Calculated properties

- Mo3 Nb4 W2 in #164, -0.5% biaxial strain in the (0001) plane: PET-OMat-S (machine-learned potential) energy relative to the unstrained structure 0.687 meV/atom, half-trace of the in-plane stress tensor (compression negative) -1.301 GPa
- SnGe4SiN8 in Pm, +1.8% shear strain between [100] and [010]: PBEsol energy relative to the unstrained structure 0.661 meV/atom, shear stress τ 0.915 GPa
- AmOCl, sheet: PBEsol lowest optical-branch frequency at the BZ center (negative for an imaginary mode) 70.90 cm⁻¹
- Co3Cu3Sn2 in Pmmm, +2% uniaxial strain along [010]: BLYP average DOS within approximately ±0.2 eV of the Fermi level 0.967 states/eV per atom, near-EF spin polarization -45.34 %, largest local spin magnetic moment μ_spin 0.824 μ_B
- Hf1 Se6 Ta1 Zr1 in #156, -0.5% biaxial strain in the (0001) plane: rev-vdW-DF2 average DOS within approximately ±0.2 eV of the Fermi level 0.336 states/eV per atom, energy relative to the unstrained structure 0.516 meV/atom, half-trace of the in-plane stress tensor (compression negative) -0.656 GPa
- BaCu2Se2 in Pnma, -1.5% biaxial strain in the (001) plane: PBEsol calculated electronic band gap 0.6 eV; vs measured: unstrained BaCu2Se2 (Pnma): band gap 1.63 eV (diffuse reflectance)
- Ge1 N1 O2 Y1 in #74: SevenNet-l3i5+D3(BJ) (machine-learned potential) lowest optical-branch frequency at the BZ center (negative for an imaginary mode) -92.37 cm⁻¹
- Cu1 V1 in #123: M06-SX average DOS within approximately ±0.2 eV of the Fermi level 0.485 states/eV per atom, avg. Fermi velocity vF 7.301 10⁵ m/s
- Al1 Ga4 P5 in #119, at 3 GPa: PBEsol (remark: doubtful) 193 nm refractive index 1.153
- C3H5N3O8 in #36: r2SCAN+rVV10 mean atomic volume 10 Å3/atom; vs measured: volume 10.48 Å³/atom (293 K, diffraction)
- Co8 Fe4 Si3 Sn1 in #221: r2SCAN-L mean atomic volume 12 Å3/atom
- Fe2 Ru5 Si1 in #55: r²SCAN (remark: not the ground state) density 10.33 g cm⁻³, average nearest-neighbor distance 2.472 Å, length of lattice vector a 5.154 Å, lattice parameter b 9.967 Å, c-axis lattice parameter 4.037 Å, d_avg (Ru site to first-shell neighbours) 2.682 Å
- W3VS6Se2 in P3m1, at 2 GPa: r2SCAN+D3(BJ)-ATM magnetization M 0.1 μB/atom
- Sc5Bi4Te in I4/mmm: SevenNet-0 (machine-learned potential) second-order elastic constant C44 9.31 GPa, isotropic Poisson ratio (VRH) 0.364, polycrystalline P-wave velocity 3.308 km s⁻¹, polycrystalline shear wave velocity 1.528 km s⁻¹, Debye temperature from elastic constants 170.6 K
- IrRhPt4Al8 in P2/m: optPBE-vdW average DOS within approximately ±0.4 eV of the Fermi level 0.178 states/eV per atom
- H1 Nb1 S1 Se1 in #160, -4.5% uniaxial strain along [11-20], other dimensions held: rVV10 harmonic mean of the directional hole effective masses 0.803 m0, energy relative to the unstrained structure 23.15 meV/atom, axial stress under uniaxial loading (tensile positive) -10.70 GPa